How well do first-principles methods describe Ba2Cu3O4Br2 (I4/mmm)?

Volume: calculated: DFT (PBE) 21.41 Å³/atom; rev-vdW-DF2 20.58 Å³/atom; r2SCAN+U 20.65 Å³/atom; DFT (r2SCAN) 20.68 Å³/atom; r2SCAN+rVV10 20.21 Å³/atom | measured: 20.31 Å³/atom (diffraction)